Simulation summary

DFT-r2SCAN gives NaSb3O4I2 [Amm2] a calculated band gap of 1.7 eV.
DFT-r2SCAN gives Bi5Ru2O12 [C2/m] a calculated band gap of 0.7 eV.
When NaSbTe2 (alloy, Fm-3m) is measured, the band gap is 0.47 eV. DFT-HSE06 gives NaSbTe2 [R-3m] a calculated band gap of 1.1 eV.
DFT-HSE06 gives NaGa(SO4)2 [C2/m] a calculated band gap of 6.7 eV.
DFT-r2SCAN gives SrRh12B6 [R-3m] a calculated band gap of 0.0 eV.
DFT-HSE06 predicts that AuAsS [Pca21] has a calculated band gap of 0.7 eV.
GW (G0W0@r²SCAN) predicts that Sr2P2S6 [P21/c] has a calculated band gap of 5.1 eV.
DFT-HSE06 predicts that Ag3SbTe3 [Pnma] has a calculated band gap of 1.4 eV.
DFT-HSE06 predicts that SrLaZnRuO6 [Pc] has a calculated band gap of 2.6 eV.
In experiments on SrS (Fm-3m), the band gap is 4.3 eV (rock salt, indirect). DFT-HSE06 predicts that NaCl-type SrS has a calculated band gap of 3.5 eV.
DFT-HSE06 gives NaMgF3 [Cmcm] a calculated band gap of 9.3 eV.
DFT-HSE06 gives MgAs2O6 [P-31m] a calculated band gap of 5.5 eV.
DFT-HSE06 gives InOF [Fddd] a calculated band gap of 3.1 eV.
DFT-r2SCAN gives KCu2VS4 [Ama2] a calculated band gap of 1.2 eV.
DD-r²SCANH with spin-orbit coupling predicts that Cd5OS4 [I-4m2] has a calculated band gap of 2.2 eV.
As measured, Nb6Sn5 (Immm) has a band gap of 0 eV (a metal, no gap). DFT-r2SCAN gives Nb6Sn5 [Immm] a calculated band gap of 0.0 eV.
DFT-HSE06 predicts that BiIn3Te2 [I4/mmm] has a calculated band gap of 0.0 eV.
DFT-HSE06 gives BaSrBiSbO6 [R3] a calculated band gap of 3.1 eV.
DFT-HSE06 predicts that Na2Mg(SO4)2 [P-3] has a calculated band gap of 7.2 eV.
DFT-HSE06 gives Ca2As3 [P2/c] a calculated band gap of 0.7 eV.
DFT-HSE06 predicts that Cs3AlTe3 [P21/c] has a calculated band gap of 3.1 eV.
G0W0 with spin-orbit coupling predicts that SrLa2Al2O7 [Cmmm] has a calculated band gap of 5.5 eV.
When BaCo2Al9 (P6/mmm) is measured, the band gap is 0 eV (hexagonal BaFe2Al9 type, metallic, no gap). DFT-r2SCAN gives BaCo2Al9 [P6/mmm] a calculated band gap of 0.0 eV.
In experiments on KSr(CO3)F (P-6m2), the optical gap is 6.36 eV (single crystal, UV transmission cut-off wavelength). DFT-HSE06 gives KSr(CO3)F [P-6m2] a calculated band gap of 5.9 eV.
DFT-r2SCAN gives FeRh2Cd [P4/mmm] a calculated band gap of 0.0 eV.
DFT-HSE06 gives TlOH·H2O [P21/c] a calculated band gap of 4.0 eV.
DFT-r2SCAN predicts that Ca(SH)2 [P-3m1] has a calculated band gap of 3.9 eV.
Experiment gives KBr (Fm-3m) a band gap of 7.4 eV. DFT-HSE06 predicts that rock-salt KBr has a calculated band gap of 5.7 eV.
DFT-r2SCAN gives Cr9CoB6 [I4/m] a calculated band gap of 0.0 eV.
Measurements on ScNiSb (F-43m) find a band gap of 0.38 eV (Arrhenius fit of resistivity). DFT-r2SCAN gives half-Heusler ScNiSb a calculated band gap of 0.4 eV.
r²SCANh predicts that BaO3 [Aea2] has a calculated band gap of 4.1 eV.
DFT-HSE06 gives AgZnGaTe3 [Cm] a calculated band gap of 0.9 eV.